HSE gives K2NiF4-type strontium orthotitanate a computed widest DOS gap near the Fermi level EF of 3.498 eV and a computed E_LUMO − E_HOMO of 3.498 eV. Measurements on Sr2TiO4 (I4/mmm) find a band gap of 3.5 eV (powder, UV-Vis against BaSO4).
HSE gives Zn12In [C2/m] a near-Fermi-level density of states (DOS, window half-width ≈ 0.4 eV) of 0.293 states/eV per atom.
DD-RSH-CAM predicts that ordered Sc₀.₆Ga₀.₂Al₀.₂N [R3m, rhombohedral] has a computed widest DOS gap near the Fermi level EF of 1.974 eV and a computed E_LUMO − E_HOMO of 1.974 eV.
r²SCAN gives ordered Ag₃In₀.₅Al₀.₅ (112̄0) [R3̄, rhombohedral] (3.8 Å film) a work function φ of 4.3 eV.